Calculated properties

* rubidium strontium antimonide RbSrSb (P4/nmm): DFT-HSE06 mean atomic volume 46 Å³/atom
* Zr2Ni4ZnAl intermetallic (P-3m1): SevenNet-0 (machine-learned potential) mean atomic volume 15 Å³/atom
* rutile-type tungsten dioxide: DFT-r2SCAN mean atomic volume 11 Å³/atom; vs experiment: WO2 (P21/c): volume 11.09 Å³/atom (diffraction)
* Ta5TiWCo5 (Cm): EAM (force field) (remark: not the ground state) mean atomic volume 15 Å³/atom
* TiMoSn intermetallic (I4/mmm): SevenNet-0 (machine-learned potential) mean atomic volume 20 Å³/atom
* HfTaNb2C4 (R3m): DFT-r2SCAN mean atomic volume 11 Å³/atom
* silver chloride (R3m): DFT-PBEsol mean atomic volume 25 Å³/atom; vs experiment: AgCl (Fm-3m): volume 21.33 Å³/atom (diffraction)
* rock-salt hafnium monoboride: MACE-MPA-0 (machine-learned potential) mean atomic volume 14 Å³/atom